DFT results

Crystal	Space group	System	Functional	Remark	Result	measured
orthorhombic yttrium nickelate(001) slab	-	10.3 Å film	r²SCAN+rVV10	-	WF 5.67 eV	-
PbCd2STe2	P3m1	neutral lead vacancy, 24-atom cell	r2SCAN	-	average displacement of first-nearest-neighbor atoms away from the defect site 0.026 Å; displacement d_max of the most displaced host atom 0.304 Å	-
Sc4RhCu2Ga	R-3m	-	HSE06	-	density of states N(E) averaged over approximately E_F ± 0.2 eV 0.487 states/eV per atom	-
Mg2Cd3S4Se(100) slab	Imm2	8.2 Å film	HSE03	-	calculated band-gap energy 2.88 eV	-
ZnN6	C2	molybdenum atom occupying a zinc lattice site, 12.5% Mo	HSE06	doubtful: differences from other cells or methods may come from unequal k-meshes, smearings or other settings	maximum spin magnetic moment on a single atom 1.240 μ_B	-
ordered W0.625Mo0.375	Pmm2	-	HSEsol	-	density of states N(E) averaged over approximately E_F ± 0.4 eV 0.373 states/eV per atom	-
NiFe2Se4(110) slab	C2/m	9.9 Å film	r²SCAN+rVV10	doubtful	WF 5.47 eV	-
BaCa3Ir	R-3m	potassium atom occupying a barium lattice site, 1 in 7	PBEsol	-	density of states N(E) averaged over approximately E_F ± 0.4 eV 0.759 states/eV per atom	-
Na2GeS3	P2_1/c	gallium atom occupying a germanium lattice site, 25% Ga	PBEsol+D3(BJ)	-	net spin magnetisation per cell 0.905 μ_B; maximum spin magnetic moment on a single atom 0.196 μ_B	-
MgY2Te4(010) slab	C2/m	8.5 Å film	SCAN+rVV10	doubtful: it includes the strain energy of another functional's geometry	surface energy per unit area 0.59 J/m2	-
Mg7In2Ga2	C2/m	-	LDA	-	density of states N(E) averaged over approximately E_F ± 0.4 eV 0.352 states/eV per atom	-
ScCoIn5	P4/mmm	iron atom occupying a cobalt lattice site, 1 in 4	PBEsol	-	substitution energy 0.52 eV	-
dimagnesium carbide(110) slab	Fm-3m	15.3 Å film	PBEsol+D3(BJ)	-	conduction band minimum below the vacuum level 3.37 eV	-
Fe8Ni	I4/mmm	-	EAM (force field)	-	elastic constant C44 141.8 GPa; Poisson's ratio ν_H in the Hill approximation 0.318; polycrystalline longitudinal sound velocity 6.162 km/s; isotropic aggregate V_S 3.184 km/s; Debye temperature derived from elastic moduli 470.0 K	-
Ca5In	P-1	-	HSE06	-	density of states N(E) averaged over approximately E_F ± 0.4 eV 0.637 states/eV per atom	-
hcp nickel	-	-	r²SCAN-L	-	density of states N(E) averaged over approximately E_F ± 0.4 eV 1.558 states/eV per atom; spin polarization ratio near the Fermi energy -75.40 %; maximum spin magnetic moment on a single atom 0.667 μ_B	Ni (Fm-3m): ordered moment 0.62 μB (for Ni, neutron scattering)
Al2Ga3Sb3Se3	Pmm2	-	PBEsol	-	ΔH_mix relative to Al5Sb3Se3 (Pmm2) and Ga5Sb3Se3 (Pmm2) 20.49 meV atom⁻¹	-
La3Rh2C2N3	I4/mmm	neutral La vacancy (13-fold site), 50-atom cell, from the pure elements	SevenNet-l3i5 (machine-learned potential)	-	ΔE_f 1.73 eV	-
CaMn4Ge6	I-42m	(001) surface, 13.1 Å film	HSE06	-	net magnetic moment μ 1.05 μB/atom	-
HfMn2P2	I4/mmm	-	LDA	-	atomic volume 12.5 Å^3/atom	-
Fe2Pd3Ni	C2/m	-	PET-OMat-S (machine-learned potential)	-	atomic volume 12.9 Å^3/atom	-
MnRhBi3	C2/m	zinc atom occupying a manganese lattice site (10-fold site), 1 in 6	PET-OMat-S (machine-learned potential)	-	substitution energy -0.65 eV	-
TaMo3	P4/mmm	lead atom occupying a molybdenum lattice site (site 1 of 4), 1 in 24	r2SCAN	-	unit-cell edge length a 3.192 Å; c-axis length 12.87 Å; mean dopant-site bond length (CN = 8) 2.865 Å; relative change in mean atomic volume 1.473 %	-
rutile iridium oxide	-	vanadium atom occupying an iridium lattice site, 1 in 8	HSE06	-	maximum spin magnetic moment on a single atom 1.070 μ_B	-
PbMn2Cl6(10-11) slab	P-31m	12.4 Å film	SOGGA	-	net magnetic moment μ 1.11 μB/atom	-
Ge2C	P21	neutral C vacancy (site 2 of 2), 24-atom cell, Ge-rich	PBEsol	-	ΔE_f 1.77 eV	-
Rh3NiAl2	P4/mmm	-	r2SCAN	-	net magnetic moment μ 0.33 μB/atom	-
CoO2	-	Ni substituting for Co in a sheet, 1 in 12	PBEsol	-	substitution energy 0.56 eV	-
MgCd3Hg3S7	Cm	gold atom occupying a mercury lattice site (site 3 of 3), 16.7% Au	HSE06	-	calculated widest band gap in the vicinity of the Fermi level 1.129 eV; calculated E_LUMO − E_HOMO 0.000 eV	-
K2CdP2O7	C2/c	fluorine atom occupying an oxygen lattice site (site 3 of 4), 1 in 14	PBEsol	-	substitution energy 1.59 eV	-
RhNiCu2	I-4m2	-	r2SCAN	-	bulk modulus K 198 GPa	-
SbVO4	P2_1/c	-	PBEsol	not the ground state	atomic volume 11.0 Å^3/atom	-